{"formula": "Ca4Cd2As2BiSb", "sg": "Cm", "xc": "DFT (PBEsol)", "hole effective mass mh* harmonically averaged over directions [m₀]": 0.198}
{"formula": "BeHgSi2As4", "sg": "I-4", "xc": "DFT (PBEsol)", "remark": "doubtful", "electron effective mass m* [m₀]": 0.27}
{"formula": "Pt5Ni2", "sg": "I4/mmm", "xc": "MS-PBEl", "net magnetic moment μ [Bohr magnetons per atom]": 0.3}
{"formula": "α-Ga2O3", "case": "+4.5% shear deformation between [11-20] and [1-100]", "xc": "r2SCAN meta-GGA", "strong-absorption onset (α = 10 μm⁻¹) [eV]": 4.820, "reflectance at 589 nm [%]": 11.03, "589 nm refractive index": 1.995, "imaginary refractive index (589 nm)": 0.000, "193 nm refractive index": 2.257, "imaginary refractive index (193 nm)": 0.303, "experimental value": "Ga2O3 (R-3c): refractive index 2.01 (film, 269 nm, at 633 nm, spectroscopic ellipsometry)"}